Task: estimate the r2SCAN result for hexagonal Y₅Ge₃ (#193).
Answer: formation enthalpy -0.93 eV/atom
When it is measured, the formation enthalpy is -718.4 kJ/mol (298.15 K).

Task: estimate the r2SCAN result for hexagonal Nb₃AlC₂ (#194).
Answer: r2SCAN plasma frequency 2.37 eV, line resistivity at 8 nm linewidth and 300 K (square cross-section, r2SCAN) 83.8 μΩ·cm, phonon-limited resistivity at 77 K from the Ziman formula (r2SCAN) 5.21 μΩ·cm, r2SCAN Drude scattering time τ at 300 K 14.9 fs, phonon-limited temperature coefficient of resistivity α (r2SCAN, 300 K) 0.457 % per K and ratio of the largest to the smallest principal resistivity calculated with r2SCAN 1.62